Simulation summary

## WMoTe4 [P-6m2, no. 187], neutral V_Mo defect, 24-atom cell
rev-vdW-DF2 results
mean outward displacement of first-shell atoms from the defect site: -0.069 Å
maximum host-atom displacement: 0.086 Å

## Rb4HCl3(110) surface [P4/mmm, no. 123], 12.9 Å film
HSE06@PBE results
electron affinity (EA): 0.79 eV

## Ru2CoNiAl4 [R-3m]
DFT (PBEsol) results
density of states within about 0.4 eV of the Fermi energy: 0.241 states/eV per atom

## Zn3SSe2(11-20) surface [P3m1, no. 156], 8.0 Å film
DFT (PBE) results
E_vac − E_VBM: 5.84 eV

## willemite-II Si3N4, neutral V_Si defect, 28-atom cell
r2SCAN meta-GGA results
remark: doubtful
largest atomic spin magnetic moment: 0.519 μ_B

## TaNb [Cmmm]
DFT (PBE) results
density of states within about 0.2 eV of the Fermi energy: 1.350 states/eV per atom
Fermi-surface average of v_F: 5.459 10⁵ m/s

## LaYAl2O6 [R32], Ba substituting for Y, 1 in 4
RPBE results
remark: doubtful: it includes the strain energy of another functional's geometry
substitution energy: 3.79 eV

## epsilon-InSe [P-6m2, no. 187]
HSEsol results
theoretical bandgap: 0.96 eV
lab value: band gap 1.31 eV (4 K, near-band-edge photoluminescence peak)

## Y2TaNbO8 [P2], neutral O vacancy (site 2 of 4), 24-atom cell
DFT (PBE) results
theoretical width of the largest electronic gap close to E_F: 2.729 eV
theoretical occupied-unoccupied gap: 0.711 eV

## AlB2N3, sheet
DFT (PBE) results
remark: doubtful: the cell and its end members may not have kept one structure
mixing energy relative to isostructural BN and AlN sheets: 122.4 meV atom⁻¹

## W3MoSe4Te4 [P3m1, no. 156]
optB88-vdW results
theoretical width of the largest electronic gap close to E_F: 0.205 eV
theoretical occupied-unoccupied gap: 0.205 eV

## Bi2Sb2S3Te3 [Cm, no. 8], neutral V_Sb defect (site 2 of 2), 30-atom cell, from the pure elements
DFT-LDA results
remark: doubtful: it includes the strain energy of another functional's geometry
defect formation enthalpy ΔH_f: 2.47 eV

## B32 NaTl(001) surface, 15.0 Å film
DFT (PBEsol) results
E_surf: 0.41 J/m²

## GaAlN2 [P3m1, no. 156], In_Ga defect, 1 in 9
PBE0@PBE results
theoretical width of the largest electronic gap close to E_F: 4.341 eV
theoretical occupied-unoccupied gap: 4.341 eV

## In2GaAlS6 [Cm, no. 8]
DFT (PBEsol) results
theoretical bandgap: 1.01 eV

## Cd2P3I(001) surface [C2/c, no. 15], 3.7 Å film
revPBE results
remark: doubtful: it includes the strain energy of another functional's geometry
E_surf: 0.31 J/m²